Computed values

Cu2TlSe2 (I4/mmm, no. 139)
functional: DFT (PBE)
remark: doubtful: it includes the strain energy of another functional's geometry
formation energy: -0.16 eV/atom
experiment: formation enthalpy -118.6 kJ/mol (298 K, EMF of cells with a Cu+ solid electrolyte)